Computed values

1. triclinic H2CuFe2As2O10 (P-1), neutral Cu self-interstitial, 34 atoms/cell: r2SCAN+rVV10 (remark: not the ground state) total spin moment per cell 21 Bohr magnetons, max. atomic spin moment ms 3.975 Bohr magnetons
2. orthorhombic AgAlO2: revTPSS calculated widest DOS gap near the Fermi level EF 0.713 eV, calculated ε(lowest unoccupied) − ε(highest occupied) 0.713 eV [experimental value: band gap = 2.83 eV]
3. tetragonal ordered Sc3In0.5Ga0.5 (P4/mmm): HISS electronic DOS in a window of about ±0.4 eV centered on the Fermi energy 1.120 states/eV per atom
4. MoVSe2Te2 (Pm), sheet, 1 layer: rVV10 total magnetic moment per atom 0.14 Bohr magnetons per atom
5. tetragonal Ti4Cr3N7 (I4mm): BEEF-vdW (remark: not the ground state; doubtful: it includes the strain energy of another functional's geometry) enthalpy of formation -1.10 eV per atom
6. HfPt3Pd4 (C2/m), Ti substituting for Hf, 1 in 4: HSE electronic DOS in a window of about ±0.4 eV centered on the Fermi energy 0.534 states/eV per atom
7. tetragonal HfNb2N (P4/nmm), (100) surface plane, 6.5 Å thick film: HSE electronic DOS in a window of about ±0.2 eV centered on the Fermi energy 0.654 states/eV per atom
8. tetragonal Nb2FeRh9 (P4/mmm), Pt substituting for Fe, 1 in every 4 substituted: r²SCAN electronic DOS in a window of about ±0.4 eV centered on the Fermi energy 0.744 states/eV per atom, spin polarization near the Fermi level 2.51 %, total spin moment per cell 11.94 Bohr magnetons, max. atomic spin moment ms 3.375 Bohr magnetons